Computed values

GeSi3O8 [C2] | SevenNet-0 (machine-learned potential) | cell volume per atom 15 Å^3/atom
CdHgSSe [P3m1] | r2SCAN | cell volume per atom 27 Å^3/atom
Pb3Sn2S5 [C2/m] | r2SCAN | cell volume per atom 26 Å^3/atom
FeSb2 [Pnnm] | PBEsol | cell volume per atom 19 Å^3/atom; vs measured: volume = 20.32 Å³/atom (diffraction)
CdCl2 [R-3m] | r2SCAN+D4 | cell volume per atom 25 Å^3/atom; vs measured: volume = 24.94 Å³/atom (diffraction)
Ga3AlN4 [Pmc21] | MACE-MPA-0 (machine-learned potential) | cell volume per atom 11 Å^3/atom
YNbO4 [P21/c] | r2SCAN | cell volume per atom 13 Å^3/atom; vs measured: YNbO4 (C2/c): volume = 12.22 Å³/atom (diffraction)
Cd2ZnTe3 [I-4m2] | PBE | cell volume per atom 34 Å^3/atom
SiSeS [I212121] | PBE | cell volume per atom 25 Å^3/atom
GeSiO4 [P21] | PBEsol | cell volume per atom 15 Å^3/atom
zinc-blende InSb [F-43m] | LDA | cell volume per atom 34 Å^3/atom; vs measured: volume = 33.98 Å³/atom (diffraction)
InGa2P2As [Imm2] | GFN1-xTB (tight binding) | cell volume per atom 24 Å^3/atom
ZnCdTe2 [P-4m2] | LDA | cell volume per atom 30 Å^3/atom
Be6P2BiAs [Fmm2] | r2SCAN | cell volume per atom 15 Å^3/atom
HfSSe [Cm] | rev-vdW-DF2 | cell volume per atom 23 Å^3/atom
K4BrCl3 [Pm-3m] | r2SCAN | cell volume per atom 32 Å^3/atom